Calculated properties

DFT-r2SCAN run on Co1 Cr1 Ge1 (space group P6_3/mmc), Si at the Ge position (Si_Ge), 1 of 12 replaced finished: ΔE_sub = -0.6 eV
mBEEF run on (11-20) Li4 N2 Zn1 surface (space group R-3m), film 3.6 angstroms in thickness (remark: doubtful: it includes the strain energy of another functional's geometry) finished: specific surface energy = 0.7 J m-2
MACE-MPA-0 (machine-learned potential) run on As6 B1 Ga3 In6 P4 (space group C2) finished: E_form = -0.2 eV atom⁻¹
HISS+SOC run on ZrNiCuSi2 (space group I-4m2), (100) surface, 5.6 Å film finished: work function = 4.6 eV
DFT-r2SCAN run on (010) Al6 Nb1 W1 surface (space group C2/m), film 3.9 angstroms in thickness finished: mean NN distance = 2.604 Å, extent of the slab's atomic coordinates along the surface normal = 2.000 Å, shortest interatomic distance d_min = 2.548 Å
M05-2X run on SrBi2Al2O7 (space group R32), Ge substituting for Al, 1 in 8 finished: theoretical maximum gap around the Fermi energy = 4.485 eV, total spin moment ms of the cell = 1 Bohr magnetons, max. atomic spin moment ms = 0.091 Bohr magnetons
DFT-r2SCAN run on Cs2P3 (space group Fmmm) finished: average volume per atom = 36 Å³ per atom; vs experiment: volume 35.29 Å³/atom (diffraction)
DFT-r2SCAN run on Pt3Ag7, (110) film, about 9 Å thick ({111} on the underlying cubic axes) finished: density of states within about 0.2 eV of the Fermi energy = 0.455 states/eV per atom